HSE06 predicts that ordered Mg0.5Zn0.5S (P-4m2, tetragonal) has a lattice contribution to the thermal conductivity at 300 K, maximum over all directions (Boltzmann transport, HSE06) of 18.77 W/(m K).
Experimentally, AlCuTe2 (I-42d) has a band gap of 2.06 eV. DD-r2SCANH with spin-orbit coupling gives chalcopyrite AlCuTe2 a calculated bandgap energy of 2.20 eV.
r2SCAN predicts that ZrHfSb (P4/nmm, tetragonal) has a transport spin polarization (negative if minority spins dominate) of 0.00 %, a minimum plasma energy ħω_p over all directions of 2.29 eV, a maximum plasma frequency over all directions of 4.48 eV, an electron mean free path–resistivity product λρ_0 of 18.0 10⁻¹⁶ Ω m², a ρλ figure of merit along the optimum axis of 14.2 10⁻¹⁶ Ω m² and a (ρλ)_max (worst axis) of 37.5 10⁻¹⁶ Ω m².
r2SCAN+rVV10 predicts that Bi16Te3 (R-3m, rhombohedral) has a volume per atom of 35.3 Å^3/atom.